First-principles data

SrPbZr2O6 (space group P4/mmm)
functional: DFT-PBE
mean atomic volume: 14.6 Å3/atom

MgCdZn2O4 (space group P1), P1 chemical order, 73% hetero-pairs
functional: PBE+D3(BJ)
effective mass of electrons: 0.18 m_0

Sn2GeSi5 (space group P3m1)
functional: PET-MAD-S 1.6 (machine-learned potential)
lowest zone-center optical phonon frequency (negative if imaginary): 39.07 cm⁻¹

B35 iron germanide
functional: AM05
calculated E_g: 0.00 eV
experimental value: band gap = 0 eV (hexagonal kagome (CoSn type), metallic, no gap)